Calculated properties

Calculations on Zr4Ta4Ag3Au (space group I4mm, tetragonal) with HSE yield a ΔHf of -0.12 eV/atom.
With r²SCAN, we obtain for HfTiO4 (space group I-4m2, tetragonal) a ΔHf of -3.52 eV/atom. As measured, HfTiO4 (orthorhombic alpha-PbO2 type, disordered, Pbcn) has a formation enthalpy of -2034 kJ/mol, or -3.513 eV/atom (powder, 298 K, oxide-melt solution calorimetry with tabulated oxide enthalpies).
Calculations on Zn6Se2Te3S (space group P1, triclinic) with GGA-PBEsol yield a ΔHf of -0.53 eV/atom.
Calculations on RbMgAuS2 (space group Cmme, orthorhombic) with SOGGA yield a ΔHf of -0.97 eV/atom.
With MS0, we obtain for CaSrNF (space group R3m, rhombohedral) a ΔHf of -1.89 eV/atom.
Calculations on SnPb3S3Se (space group R3m, rhombohedral) with LAK (remark: doubtful: it includes the strain energy of another functional's geometry) yield a ΔHf of -0.62 eV/atom.
Calculations on HfNbSn (space group I4/mmm, tetragonal) with HSE yield a ΔHf of -0.39 eV/atom.
Calculations on Sn2Si3 (space group Imm2, orthorhombic) with r2SCAN+rVV10 yield a ΔHf of 0.15 eV/atom.
Calculations on Li2PdCu9 (space group P-3m1) with GGA-PBEsol yield a ΔHf of -0.04 eV/atom.
With GGA-PBEsol, we obtain for W3Ta (space group Ama2) a ΔHf of 0.05 eV/atom.
With SevenNet-0 (machine-learned potential), we obtain for Cs2Rb2OBr2 (space group I4/mmm, tetragonal) a ΔHf of -1.52 eV/atom.
Calculations on cubic perovskite CsMgCl3 with HSE yield a ΔHf of -2.05 eV/atom.